Within DFT-PBE, Sn3HfO8 [Cmmm] is found to have a calculated smallest direct gap of 1.623 eV.
B2 ZrRu (P = 8 GPa) was studied in DFT-r2SCAN (remark: doubtful), where its mean Fermi velocity equals 7.145 10⁵ m/s.
wurtzite AlAs [P63mc] (+3% biaxial strain in the (0001) plane) was studied in PBE+D3(BJ), where its calculated band gap equals 1.15 eV. When unstrained AlAs (zinc blende, F-43m) is measured, the band gap is 2.2 eV (300 K).
Within PBE+U, EuDy2O4 [Pnma] is found to have a lattice constant a of 10.14 Å, a lattice constant b of 3.430 Å and a lattice constant c of 11.99 Å. When it is measured, a = 10.067 Å (powder X-ray diffraction, on the paper's own axes).
Pb3Ge13 [P3m1] (+2.25% shear strain between [1-100] and [0001]) was studied in PBE+SOC (remark: doubtful: it includes the strain energy of another functional's geometry), where its energy relative to the unstrained cell equals 0.967 meV/atom.
CsYCdSe3 [Cmcm] ((010) in-plane biaxial strain of -1%) was studied in PET-OMAD-S (machine-learned potential), where its energy relative to the unstrained cell equals 1.357 meV/atom and its mean in-plane stress, positive in tension equals -0.724 GPa.
LaMnCo [Imma] (-1.5% biaxial strain in the (001) plane) was studied in PET-OMat-S (machine-learned potential), where its volume equals 17.2 Å³/atom.
Within DFT-PBEsol, ScTaC2 [R-3m] (+1.6% biaxial strain in the (0001) plane, other dimensions held) is found to have a calculated band gap of 0.00 eV.